First-principles data

compound	symmetry	system	method	remark	result	expt.
Hf2RuPd	P4/mmm	-	DFT-PBEsol	-	D(E) averaged from about 0.2 eV below to about 0.2 eV above E_F 0.713 states/eV per atom; average band velocity magnitude at E_F 4.698 10⁵ m/s; arithmetic mean of the Voigt and Reuss shear moduli 57.09 GPa; Hill Young's modulus E_H 155.4 GPa; C11 270.2 GPa; C12 137.1 GPa	-
CdSnZn₂Te₄	C2/m	-	DFT-PBEsol	-	average volume per atom 25.5 Å³ per atom	-
Ti₃Ge	Cmcm	-	hybrid DFT (HSE06)	-	enthalpy of formation -0.47 eV per atom	-
CoIrF6	R-3	at 3 GPa	DFT-PBEsol	without LO-TO splitting	highest phonon wavenumber at q = 0 (without LO–TO splitting) 568 cm^-1	-
LiCd₂GaSe₄	I-4	-	PET-OMat-S (machine-learned potential)	-	average volume per atom 26.7 Å³ per atom	-
BiSeBr	P63mc	-	r2SCAN50	-	calculated direct gap E_g,dir 3.828 eV	BiSeBr (Pnma): smallest direct gap = 1.54 eV (film, room-temperature photoluminescence peak)
LaAuZn₂Sn	Imm2	-	DFT-PBEsol	-	average volume per atom 21.2 Å³ per atom	-
Ni2Zn2Ge	P-3m1	-	hybrid DFT (HSE06)	-	arithmetic mean of the Voigt and Reuss shear moduli 54.11 GPa; Hill Young's modulus E_H 142.5 GPa; C11 210.9 GPa; C12 109.4 GPa; C13 78.25 GPa; C33 214.0 GPa	-
SrZn₂InSi	I4mm	-	hybrid DFT (HSE06)	doubtful: it includes the strain energy of another functional's geometry	enthalpy of formation -0.29 eV per atom	-
Ti4RhPd	P4/mmm	-3% biaxial strain in the (001) plane	DFT (r2SCAN)	-	a-axis length 2.972 Å; cell parameter along the c axis 10.48 Å; theoretical density 7.191 g/cm3; mean nearest-neighbor separation 2.708 Å; minimum first-shell distance around Pd 2.754 Å; distance from palladium to the furthest atom in its first coordination sphere 3.605 Å	-
Sn	Fmmm	-	DFT (LDA)	-	average volume per atom 26.4 Å³ per atom	Sn (I41/amd): volume = 27.06 Å³/atom (298 K, diffraction)
Cd₂Cu₄S₃Se₃	P3m1	-	DFT-PBEsol	-	enthalpy of formation -0.23 eV per atom	-
TlAlMo2O8	P-3m1	-	DFT-PBEsol	without LO-TO splitting	highest phonon wavenumber at q = 0 (without LO–TO splitting) 995 cm^-1	-
SnGe	Pmna	+2% uniaxial strain along [010], other dimensions held	r2SCAN+D3(BJ)	-	D(E) averaged from about 0.2 eV below to about 0.2 eV above E_F 0.074 states/eV per atom; E_strain 3.618 meV/atom; uniaxial stress σ (positive in tension) 1.960 GPa	-
cubic RuTe₂	-	-	DFT (LDA)	-	K_0 139 GPa	-
SrCaRh₄Sn₄	Cmmm	+3% uniaxial strain along [001]	hybrid DFT (HSE06)	-	D(E) averaged from about 0.2 eV below to about 0.2 eV above E_F 0.328 states/eV per atom; E_strain 7.820 meV/atom; uniaxial stress σ (positive in tension) 3.522 GPa	-
AgSeO3	P21/m	+4.5% biaxial strain in the (001) plane, other dimensions held	hybrid DFT (HSE06)	-	mean nearest-neighbor separation 1.854 Å; minimum first-shell distance around O 1.637 Å; distance from oxygen to the furthest atom in its first coordination sphere 1.946 Å	-
Zn₂CdTeO₆	R3	-	DFT-PBEsol	without LO-TO splitting	highest phonon wavenumber at q = 0 (without LO–TO splitting) 672 cm^-1	-
Fe₆ZnGe	P4/mmm	+1.6% biaxial strain in the (001) plane	AM05	-	D(E) averaged from about 0.2 eV below to about 0.2 eV above E_F 0.506 states/eV per atom; spin polarization near the Fermi level -36.87 %; maximum site-projected spin moment 2.468 μB	-
V₃W₅	P4/mmm	-	SCAN+rVV10	-	D(E) averaged from about 0.2 eV below to about 0.2 eV above E_F 0.508 states/eV per atom	-
Sr5LaMg2Ag4	I4/mmm	-	DFT (r2SCAN)	-	D(E) averaged from about 0.4 eV below to about 0.4 eV above E_F 0.774 states/eV per atom; arithmetic mean of the Voigt and Reuss shear moduli 13.94 GPa; Hill Young's modulus E_H 36.01 GPa; C11 50.01 GPa; C12 18.09 GPa; C13 22.45 GPa	-
Sc₂SbAsO₆	R3m	+1.6% biaxial strain in the (10-10) plane, other dimensions held	r2SCAN-L	-	E_strain 3.671 meV/atom; average in-plane normal stress (+ tensile, − compressive) 2.913 GPa	-
MgAgCl₃	P-31m	-	DFT (LDA)	-	average volume per atom 20.7 Å³ per atom	-
HfCu₂Zn	P4/mmm	-	DFT (r2SCAN)	doubtful	average band velocity magnitude at E_F 4.400 10⁵ m/s	-
CsAu	Fm-3m	-	DFT-PBEsol	-	average volume per atom 44.8 Å³ per atom	CsAu (Pm-3m): volume = 38.71 Å³/atom (diffraction)
Y₂CBr₂	R-3m	-	PET-MAD-S 1.6+D3(BJ) (machine-learned potential)	-	average volume per atom 23.7 Å³ per atom	-
Ba₃Sr₃As₂PBr₃	Cm	-	GAM	doubtful: it includes the strain energy of another functional's geometry	ΔH_mix relative to BaSrPBr (R3m) and BaSrAsBr (R3m) 1.088 meV/atom	-
hcp Fe	P63/mmc	-0.75% biaxial strain in the (11-20) plane	DFT (LDA)	-	calculated E_gap 0.00 eV	unstrained Fe (Im-3m): band gap = 0 eV (a metal, no gap)
AlCo₂Ga	Fm-3m	-	WC	-	D(E) averaged from about 0.2 eV below to about 0.2 eV above E_F 0.589 states/eV per atom; average band velocity magnitude at E_F 2.762 10⁵ m/s	-
Cs₃TeO₄F	P-43m	-	DFT-PBEsol	-	average volume per atom 25.6 Å³ per atom	-
Sr₂Zn₃Al₄Si	P-4m2	-	DFT-PBEsol	-	enthalpy of formation -0.27 eV per atom	-
GaSnSe₃	P-31m	+1.5% biaxial strain in the (0001) plane	DFT (LDA)	-	D(E) averaged from about 0.2 eV below to about 0.2 eV above E_F 0.086 states/eV per atom; E_strain 4.645 meV/atom; average in-plane normal stress (+ tensile, − compressive) 1.943 GPa	-